- CuSiO3 (Pnma): r2SCAN mean atomic volume 10.3 Å³/atom [experiment: CuSiO3 (R-3): volume = 15.50 Å³/atom (diffraction)]
- K8Ni2Mo3O16 (P1, #1): r²SCAN+U mean atomic volume 19.2 Å³/atom
- manganese(III) fluoride (C2/c, #15): r²SCAN+rVV10 mean atomic volume 12.1 Å³/atom [experiment: volume = 12.55 Å³/atom (diffraction)]
- Li4CoFe3O8 (C2/m): r²SCAN+U mean atomic volume 9.1 Å³/atom
- Cs2Li2TiO4 (P-1, #2): r2SCAN mean atomic volume 17.1 Å³/atom
- Fe6OF11 (Amm2, #38): r²SCAN+U mean atomic volume 12.0 Å³/atom
- Pb2VTcO6 (P4/mbm, #127): r2SCAN mean atomic volume 12.2 Å³/atom
- BaAu (Pm-3m, #221): PBE mean atomic volume 32.5 Å³/atom [experiment: BaAu (Pnma): volume = 32.83 Å³/atom (diffraction)]
- thallium monotelluride (I4/mcm, #140): PBE mean atomic volume 34.9 Å³/atom [experiment: TlTe (P42/nmc): volume = 31.97 Å³/atom (diffraction)]
- K2Mo2O5(C2O4)2·2H2O (P21/c): r²SCAN+U+rVV10 mean atomic volume 12.5 Å³/atom [experiment: volume = 12.91 Å³/atom (150 K, diffraction)]
- Cu2MgO4 (C2/c, #15): LDA mean atomic volume 10.7 Å³/atom
- YVB4 (Pbam, #55): r2SCAN mean atomic volume 10.0 Å³/atom